Calculated properties

We ran DFT-PBEsol on cubic ordered Hf0.75Ti0.25Zn (space group No. 229) and found that its volume is 16.7 Å³ per atom.
When In2Al4P3Bi3 (space group P3m1) is calculated with DFT-r2SCAN, the volume is 27.7 Å³ per atom.
Measurements on unstrained CdO (Fm-3m) find a volume of 12.94 Å³/atom (diffraction). When rock-salt CdO (-1.5% biaxial strain in the (110) plane) is calculated with mBEEF, the volume is 13.2 Å³ per atom.
When ThCr2Si2-type Ir2GdSi2 is calculated with PET-OMat-S (machine-learned potential), the volume is 16.9 Å³ per atom.
We ran PBEsol+SOC on trigonal SnNa2As2 (space group No. 164) and found that its volume is 24.1 Å³ per atom.
In the lab, unstrained VO2 (P42/mnm) shows a volume of 9.77 Å³/atom (diffraction). We ran DFT-HSE06 on rutile VO2 (space group No. 136) (-0.75% biaxial strain in the (110) plane) and found that its volume is 9.6 Å³ per atom.
When orthorhombic Zn3Pd3Mg5Lu (space group No. 44) is calculated with DFT-HSE06, the volume is 17.6 Å³ per atom.
When monoclinic TiFeNaS4 (space group No. 8) (at 2.5 GPa) is calculated with HISS, the volume is 18.6 Å³ per atom.
We ran PET-MAD-S 1.6+D3(BJ) (machine-learned potential) on MgZnO2 (space group I41/amd) (-2.25% biaxial strain in the (001) plane) and found that its volume is 9.2 Å³ per atom.
We ran PET-OMat-S (machine-learned potential) on tetragonal ordered Ga0.25Al0.75N (space group No. 115) (-1% biaxial strain in the (100) plane) and found that its volume is 10.8 Å³ per atom.
We ran vdW-DF-cx on tetragonal ZnCu2I4 (space group No. 121) and found that its volume is 31.3 Å³ per atom.
We ran DFT-PBEsol on tetragonal ScAsO4 (space group No. 88) and found that its volume is 10.3 Å³ per atom.